Computed values

crystal & space group & system & expt. & method & volume [Å³ per atom] \\
\hline
PtSeS & #166 & - & - & r2SCAN+rVV10 & 20.4 \\
Zn5Te4Se & #156 & - & - & r2SCAN+rVV10 & 27.0 \\
LiBiO2 & #129 & - & LiBiO2 (Ibam): volume = 14.51 Å³/atom (diffraction) & r2SCAN+rVV10 & 13.7 \\
PbxAg1−xSe (x = 0.933) & #225 & disordered solid solution & - & r2SCAN+rVV10 & 28.2 \\
LaC & #12 & - & - & r2SCAN+rVV10 & 24.8 \\
LaCuxAl1−xO3 (x = 0.5) & #167 & disordered solid solution & - & r²SCAN & 11.2 \\
GdAlxGa1−xO3 (x = 0.75) & #62 & disordered solid solution & - & r²SCAN & 10.6 \\
CoRuMnSn & #225 & disordered solid solution & - & r²SCAN & 14.2 \\